Computed values

Cd3Be2STe4 [Cm] by HSE12s => calculated smallest direct gap 2.045 eV
Tl5Br4I [C2/m, no. 12], (001) biaxial strain, ε∥ = +3%, ε⊥ = 0 by HSE06 => calculated smallest direct gap 3.046 eV
Ge3Si3N8 [R3, no. 146], -3% [0001] uniaxial strain by evGW@r2SCAN => calculated smallest direct gap 5.594 eV
alpha-molybdenum(VI) oxide, under biaxial strain of +0.8% in the (100) plane by DSH => calculated smallest direct gap 5.029 eV [experimental value: MoO3 (orthorhombic alpha-MoO3, Pnma): smallest direct gap = 3.2 eV (nanostructure, diffuse reflectance spectroscopy)]
C17H13F3O5S [P-1, no. 2] by DD-r2SCANH => calculated smallest direct gap 3.785 eV
Pd2TeSeS2 [P1, no. 1], under biaxial strain of +1% in the (001) plane by LDA (remark: doubtful: the gap is so narrow that the bands may be crossed or inverted) => calculated smallest direct gap 0.402 eV
BaPbAl4S8 [P422, no. 89], under biaxial strain of +3% in the (100) plane by GLLB-SC => calculated smallest direct gap 5.391 eV
KLaSe2 [R-3m, no. 166], in the KSmSe2 lattice by HSE06 => calculated smallest direct gap 3.230 eV
AsOF [P21, no. 4], under biaxial strain of +0.5% in the (010) plane by LDA => calculated smallest direct gap 4.226 eV
cinnabar (mercuric sulfide), under biaxial strain of -0.75% in the (11-20) plane by rev-vdW-DF2 (remark: doubtful: two programs disagree under rev-vdW-DF2) => calculated smallest direct gap 1.310 eV [experimental value: unstrained HgS (red HgS, P3121): band gap = 2.1 eV]
Ag3P11 [Cm, no. 8], under biaxial strain of +2% in the (100) plane by PBEsol+D3 => calculated smallest direct gap 1.175 eV
Sn2Ge3STe4 [C2/m, no. 12] by HSE06 => calculated smallest direct gap 0.422 eV
lanthanum trifluoride [P63/mmc, no. 194] by PBEsol+SOC => calculated smallest direct gap 6.126 eV [experimental value: LaF3 (P-3c1): band gap = 10.0 eV (approximate)]
Zn5STe4 [I-4, no. 82] by HSE06 => calculated smallest direct gap 2.236 eV, median energy of the optical transitions 5.601 eV
Mg3Hg2Te5 [I-4m2, no. 119] by HSE06 => calculated smallest direct gap 1.404 eV, hole mass (harmonic mean over directions) 0.332 m_e
C5H5NS3 [P-1, no. 2] by HSE06+D3(BJ) => calculated smallest direct gap 2.798 eV